Calculations on monoclinic Ba₃Zn₂Pb₂Ge₂ (Cm, monoclinic) with HSE06 yield a theoretical band gap of 0.00 eV.
With MACE-MPA-0 (machine-learned potential), we obtain for rhombohedral CoNi₃Pd₄ (R3m, rhombohedral) a volume of 13.4 Å³ per atom.
With r2SCAN, we obtain for orthorhombic InAl₅P₆ (C222, orthorhombic) (-2.25% biaxial strain in (001), no Poisson relaxation) (remark: doubtful) an energy relative to the unstrained cell of 13.87 meV/atom.
Measurements on Y2SiO5 (C2/c) find an optical gap of 6.69 eV (8 K). Calculations on X2-yttrium orthosilicate (C2/c, monoclinic) with r2SCANh yield a theoretical band gap of 6.27 eV.
Calculations on triclinic Zr₂CrWTa₄C₈ (P-1, triclinic) (under biaxial strain of -1.5% in the (001) plane) with HSE06 yield a volume of 10.9 Å³ per atom.
Calculations on triclinic C₁₄H₁₄Cl₂N₂OCd (P-1, triclinic) with r2SCAN+D3(BJ) yield a formation energy of -0.23 eV per atom.
Calculations on trigonal Co₆IrGe₄ (P3m1, trigonal) with SevenNet-0 (machine-learned potential) (remark: without LO-TO splitting) yield a highest zone-center phonon frequency of 276 cm⁻¹.
Calculations on Hg3AsCl3 (Pm) with revTPSS (remark: doubtful: it includes the strain energy of another functional's geometry) yield a formation energy of -0.38 eV per atom.
With r2SCAN, we obtain for CaLaSe2 (P4/mmm) (-1.5% biaxial strain in the (001) plane) a density of states within about 0.2 eV of the Fermi level of 0.333 states/eV per atom, a mean Fermi velocity of 7.251 10⁵ m/s, an energy relative to the unstrained cell of 6.684 meV/atom and a mean in-plane stress, positive in tension of -2.716 GPa.
Calculations on monoclinic HfTi₂PdNi₃P₄ (Pm, monoclinic) (P = 6 GPa) with SCAN yield a theoretical band gap of 0.00 eV.
With PBEsol, we obtain for AuCuIn2O2Se2 (P-4m2) a volume of 16.8 Å³ per atom.
With r2SCAN, we obtain for trigonal Nb₂Ti₃Mo₄ (P-3m1, trigonal) a density of states within about 0.2 eV of the Fermi level of 1.022 states/eV per atom, a shear modulus (Hill average) of 52.71 GPa, a Young's modulus (Hill average) of 144.3 GPa, an elastic constant C11 of 253.6 GPa, an elastic constant C12 of 150.1 GPa and an elastic constant C13 of 139.8 GPa.
With PBEsol, we obtain for tetragonal Rb₅AgO₂Se (P4/mmm, tetragonal) a volume of 31.8 Å³ per atom.
Calculations on cubic RhCoAl₂ (Fm-3m, cubic) with HSE06 yield a formation energy of -0.89 eV per atom.
With GAM, we obtain for tetragonal BaVO₂H (P4/mmm, tetragonal) a net magnetic moment of 0.00 μB per atom.
When unstrained MgBi2O6 (P42/mnm) is measured, the band gap is 1.8 eV (powder, optical band gap). With B3PW91, we obtain for trirutile MgBi₂O₆ (+1.5% axial strain in the [110] direction) a theoretical smallest direct gap of 1.289 eV.
Calculations on triclinic C₁₁H₂₄Cl₆Ga₂Te₂ (P-1, triclinic) with LC-ωPBE yield a theoretical band gap of 10.26 eV.
With PBEsol, we obtain for orthorhombic GaAl₄PAs₄ (Imm2, orthorhombic) a formation energy of -0.43 eV per atom.
Calculations on VCo5Ga6 (Immm) (+2% biaxial strain in the (010) plane) with PBEsol yield a longest distance from V to its first shell of neighbours of 2.875 Å and a strain normal to the (010) plane of -2.603 %.
Calculations on monoclinic VPtS₂Te₂ (P2/m, monoclinic) with rev-vdW-DF2 yield a volume of 22.3 Å³ per atom.
With PET-OMAD-S (machine-learned potential), we obtain for cristobalite-type germanium dioxide (P4₁2₁2, tetragonal) (+2% [100] uniaxial strain, lateral dimensions fixed) an energy relative to the unstrained cell of 0.759 meV/atom and a uniaxial stress, positive in tension of 0.840 GPa.
When N2 (solid) at ambient pressure is measured, the refractive index is 1.22 (at 488 nm, 60 K). With rev-vdW-DF2, we obtain for orthorhombic nitrogen (C222₁, orthorhombic) (P = 1 GPa) an onset of strong absorption (10 per μm) of 7.589 eV, a reflectance at 589 nm of 3.972 %, a refractive index at 589 nm of 1.498, an extinction coefficient at 589 nm of 0.000, a refractive index at 193 nm of 1.722 and an extinction coefficient at 193 nm of 0.000.
With HISS, we obtain for monoclinic ZrHfSe₂Te₂ (P2/m, monoclinic) (+3% [100] uniaxial strain, lateral dimensions fixed) a theoretical smallest direct gap of 0.490 eV.
With Hartree-Fock, we obtain for monoclinic Cu₂CdGeSe₂Te₂ (C2, monoclinic) (under biaxial strain of -1.6% in the (010) plane) a theoretical smallest direct gap of 6.870 eV.